Computed values

OsGa3 (P42/mnm)
functional: r²SCAN
net spin moment: 0.0 Bohr magnetons per atom

ReNi2 (Immm)
functional: r²SCAN
calculated band gap: 0.0 eV

pseudobrookite-type Al$_2$TiO$_5$, (0 1 1) slab
functional: band alignment in G0W0 (on r2SCAN's bands)
E$_{vac}$ − E$_{VBM}$ at the G0W0 level: 8.48 eV
electron affinity from one-shot GW: 2.74 eV

C12 Cd11 N24 Pb1 (C2/m)
functional: B3LYP
calculated band gap: 3.9 eV

AgIrS2 (R-3m)
functional: HSE06 with spin-orbit coupling where it matters, averaged at 300 K, over all directions
HSE06 mean hole effective mass m$_h$*: 0.92 m0

Sr2H3I (P-3m1)
functional: r²SCAN
remark: no self-trapped carrier was found
hole self-trapping energy: 0.00 eV

As4 Be1 Mg1 Sn2 (I$\bar{4}$), silicon replacing arsenic
functional: r2SCAN+rVV10, against HSE06's band edges
E$_A$ − E$_V$: 0.50 eV
energy separation between the deepest defect level and the nearest band edge: 0.50 eV

zinc-blende GaBi (F-43m), (100) surface
functional: r2SCAN+rVV10
electron work function: 4.3 eV

Mg4 N4 Zr1 (P$\bar{1}$)
functional: r2SCANh
atomic volume: 13 Å³ per atom

Ag2 Se3 Sn1 (Cc)
functional: the study of doping limits (r2SCAN+rVV10, against HSE06's band edges)
p-type Fermi-level pinning energy above the valence-band maximum: 0.32 eV

O3 Tl2 (P2$_1$/m)
functional: r²SCAN
formation energy per atom: -0.7 eV atom⁻¹
expt.: O3 Tl2 (Mn2O3 type (D5_3), Ia-3): formation enthalpy = -394.6 kJ/mol (298 K)

Rh3 Ru4 (P6$_3$/m), (0001) slab
functional: RPBE
DFT (RPBE) adsorption energy for H*: -0.483 eV

Ir1 Si1 Ta1 (Pnma)
functional: r²SCAN
density: 15.15 g cm⁻³
energy relative to competing phases: -172 meV atom⁻¹
cohesive energy: 7.43 eV atom⁻¹
DOS at E$_F$: 0.17 per eV per atom

Cd1 Cu2 S2 Se2 Sn1 (C2)
functional: HSE06
calculated band gap: 0.9 eV

Ca8 Co1 F48 Si8 (P1)
functional: r²SCAN
density: 2.79 g cm⁻³
cohesive energy: 5.19 eV atom⁻¹

Ca1 Ga2 (P6$_3$/mmc)
functional: r²SCAN
formation energy per atom: -0.6 eV atom⁻¹
expt.: formation enthalpy = -116 kJ/mol (give or take 0.05, at 298 K, by liquid-gallium solution calorimetry)